[HSE06] BaCdGaF7 in C2/c: cell volume per atom = 14.2 Å^3/atom [expt.: volume = 13.90 Å³/atom (293 K, diffraction)]
[Boltzmann equation in PET-OMat, on a structure that the potential relaxed and DFT didn't] TaVO4 in I41md, temperature: 300, grain: 50: κl,avg (grain size 50 nm, 300 K, MLIP-BTE) = 4.82 W m-1 K-1
[r2SCAN] Pt2Ga2Al (10-10) in P3m1: surface energy = 1.24 J/m^2
[r2SCAN] W2N3 in P-62m: volumetric mass density = 12.16 g/cm^3, atomization energy per atom = 6.49 eV atom⁻¹, Fermi-level density of states = 0.117 per eV per atom
[Boltzmann equation in PET-OMat, on a structure that the potential relaxed and DFT didn't, with Ca's mass set to 138.9] BaCaMgWN4 in P21/c, temperature: 300, mass of: Ca, mass: 138.9: κC/(κP + κC) at T = 300 K (MLIP-based phonon BTE, mass substitution on one element) = 22.92 %, four-phonon scattering fraction for heat-carrying phonons at 300 K (BTE, MLIP, one element's mass changed) = 12.7 %, mean free path above which phonons carry half of the heat at 300 K (Boltzmann transport equation, machine-learned potential, altered mass for one element) = 4.0 nm, a-axis lattice thermal conductivity at 300 K (BTE, machine-learned potential, atomic mass of one element modified) = 1.18 W m-1 K-1, BTE-calculated LTC along the b axis at 300 K using a machine-learned force field with one element assigned a different mass = 1.67 W m-1 K-1, lattice thermal conductivity along the c axis at 300 K (BTE, machine-learning potential) with the atomic mass of one element changed = 1.45 W m-1 K-1
[HSE06+D3] (SF3)(BF4) in Pnma: calculated min. direct gap = 7.63 eV, volumetric mass density = 2.38 g/cm^3, energy relative to competing phases = -19 meV atom⁻¹
[r2SCAN] Cu3Sb in P63/mmc: magnetic moment = 0.00 μB per atom
[HSE06] ZnWN2 in P63mc: calculated bandgap = 0.58 eV
[Boltzmann equation in PET-MAD, on a structure that the potential relaxed and DFT didn't] Na3Li3As2 in Cmce, temperature: 300: relative coherence contribution to the lattice thermal conductivity at 300 K (BTE, machine-learned potential) = 46.00 %, relative contribution of four-phonon processes to the scattering of heat-carrying modes at 300 K, from the Boltzmann transport equation with a machine-learned potential = 20.0 %, cutoff MFP giving half of the total lattice thermal conductivity at 300 K by the BTE with a machine-learned force field = 4.6 nm, κph(300 K) along a from Boltzmann transport with a machine-learned force field = 0.77 W m-1 K-1, lattice thermal conductivity along the b axis at 300 K from the Boltzmann transport equation with a machine-learning potential = 0.94 W m-1 K-1, c-axis κ_lat at 300 K from Boltzmann transport with a machine-learned force field = 0.87 W m-1 K-1
[r²SCAN+rVV10] Pb4MgS5 in C2/m: magnetic moment = 0.00 μB per atom
[r2SCAN] Tm4HfN5 in I4/m: plasma energy ħω_p (r2SCAN) = 4.38 eV, 300 K resistivity of 8-nm-wide square nanowires calculated with the r²SCAN functional = 35.7 μΩ-cm, r2SCAN electron-phonon resistivity at 77 K in the Ziman approximation = 1.35 μΩ-cm, r2SCAN Drude scattering time τ at 300 K = 15.0 fs, temperature coefficient of resistivity (TCR) due to electron-phonon scattering at 300 K = 0.470 % per K, maximum-to-minimum directional resistivity ratio from the r²SCAN functional = 1.04
[r²SCAN+rVV10] Cd4In8Sn4AsP15 in Cm: volumetric mass density = 4.85 g/cm^3, energy relative to competing phases = 2 meV atom⁻¹, atomization energy per atom = 3.28 eV atom⁻¹
[r²SCAN+rVV10] Au2SbAsTe2 in P21/c, (110) surface: surface energy = 0.40 J/m^2
[r2SCAN] WC-type TaN: formation energy from the elements = -1.34 eV atom⁻¹ [expt.: TaN (phase not stated): formation enthalpy = -1.26 eV/atom (298 K)]
[PBEsol] MgTiB4 in P6/mmm: phonon-limited electrical resistivity at 300 K in the lowest-resistivity direction = 5.72 μΩ-cm, electrical resistivity anisotropy ratio (max/min) = 3.93, ρph(77 K) from Ziman's resistivity formula = 0.13 μΩ-cm, temperature coefficient of resistivity (TCR) due to electron-phonon scattering at 300 K = 0.625 % per K, electron mean free time in the Drude model at 300 K = 35.1 fs, unscreened plasma energy ħω_p calculated with the PBEsol functional = 4.28 eV
[HSE06] Cs4Te3O9 in C2: cell volume per atom = 28.1 Å^3/atom
[HSE06] Tl2Ca2O5 in Cmc21, temperature: 300: κL along c at 300 K (HSE06, phonon BTE) = 2.02 W m-1 K-1
[r²SCAN+rVV10] Ag2HgGeTeSe3 in Cm: volumetric mass density = 6.53 g/cm^3, energy relative to competing phases = 30 meV atom⁻¹, atomization energy per atom = 2.90 eV atom⁻¹, Fermi-level density of states = 0.01 per eV per atom
[Boltzmann equation in r²SCAN] normal spinel MgAl2O4: r2SCAN BTE coherent share of κ_lat at 300 K = 3.38 %, ratio of maximum to minimum directional lattice thermal conductivity at 300 K from the Boltzmann transport equation with the r2SCAN functional = 1.00, smallest eigenvalue of the κL tensor at 300 K (r2SCAN-BTE) = 35.76 W m-1 K-1, mean ratio of phonon line width to phonon frequency at 300 K (DFT-BTE, r2SCAN) = 0.77 %, direction-averaged lattice contribution to the thermal conductivity at 300 K from Boltzmann transport theory at the r2SCAN level = 35.76 W m-1 K-1, average lattice thermal conductivity at 300 K for a grain size of 20 nm (r2SCAN) = 10.2 W m-1 K-1 [expt.: thermal conductivity = 15.1 W/(m K) (spinel, ceramic)]
[r²SCAN+rVV10] La2SnS5 in Pbam: bulk modulus K = 82 GPa
[r2SCAN] La3ZnZrSe7 in P63: cell volume per atom = 26.8 Å^3/atom
[G0W0 from r²SCAN] K2MgH4 in I4/mmm: calculated direct–fundamental quasiparticle gap difference (G₀W₀, electron–hole interaction neglected) = 0.46 eV
[HSE06] Cd5Zn19O24 in Pmm2: volumetric mass density = 5.94 g/cm^3, energy relative to competing phases = 31 meV atom⁻¹
[r2SCAN] Sc2Ti3Sn3 in P63/mcm: calculated bandgap = 0.00 eV